Q: What does HLE16 give for KAg₃HgC₆N₆ (P312)?
A: The calculated direct gap E_g,dir is 3.826 eV.

Q: What does GGA-PBEsol give for Rb₃KBe₂Pb₂ intermetallic (Pm)?
A: The hole conductivity effective mass (directional harmonic mean) is 1.180 m_e.

Task: estimate the r2SCAN meta-GGA result for the tantalum nickel oxide Ta₃NiO₈ (Cm).
Answer: total magnetic moment per atom 0.2 μ_B/atom

Task: estimate the r2SCAN meta-GGA result for the cesium palladium fluoride Cs₂PdF₆ (Fm3̄m).
Answer: volume 20 Å³/atom
As measured, it has a volume of 20.25 Å³/atom (diffraction).